Calculated properties

formula & space group & case & theory & remark & result & experiment \\
\hline
ScAlN2 & R3m & -0.8% uniaxial strain along [1-100] & LDA & doubtful & directionally averaged hole effective mass (harmonic mean) 2.232 m₀ & - \\
rock-salt RbCl & - & under 0.5 GPa pressure & PBE+D3(BJ) & - & cell volume per atom 35 Å³ per atom & RbCl (Fm-3m) at ambient pressure: volume = 35.60 Å³/atom (diffraction) \\